According to GGA-PBEsol, InAl₂P₂As (I-4m2) has an energy of formation of -0.40 eV/atom.

According to DFT-LDA, titanium cadmium carbide (Ti₃CdC) (Pm-3m) has an energy of formation of -0.53 eV/atom.

According to PET-MAD-S 1.6 (machine-learned potential), palladium silver tin antimonide (PdAgSnSb) (P3m1) has an energy of formation of -0.21 eV/atom.

According to DFT-LDA, Heusler LuPd₂Sn has an energy of formation of -0.90 eV/atom.

At the r²SCAN level, TiHfSiGe (Cmm2) shows an energy of formation of -0.46 eV/atom.

According to PW91, MgLi2 (Fd-3m) has an energy of formation of -0.01 eV/atom.

Measurements on AlNi (Pm-3m) find a formation enthalpy of -132.6 kJ/mol (solution calorimetry). At the r²SCAN level, the Al-Ni compound AlNi (R-3m) (remark: doubtful: it includes the strain energy of another functional's geometry) shows an energy of formation of -0.42 eV/atom.

At the r²SCAN level, indium aluminum antimonide (InAlSb₂) (R3m) (remark: doubtful: it includes the strain energy of another functional's geometry) shows an energy of formation of -0.23 eV/atom.

At the PET-OMat-S (machine-learned potential) level, scandium indium nitride (ScInN₂) (I-42d) shows an energy of formation of -0.81 eV/atom.

According to PET-MAD-S 1.6 (machine-learned potential), Ti3AlC (Pm-3m) has an energy of formation of -0.70 eV/atom.

According to GGA-PBEsol, hafnium nickel silicide (HfNi₂Si₂) (I4/mmm) has an energy of formation of -0.83 eV/atom.

According to PET-OMat-S (machine-learned potential), Cs₂AgSbCl₆ double perovskite (Fm-3m) has an energy of formation of -1.47 eV/atom.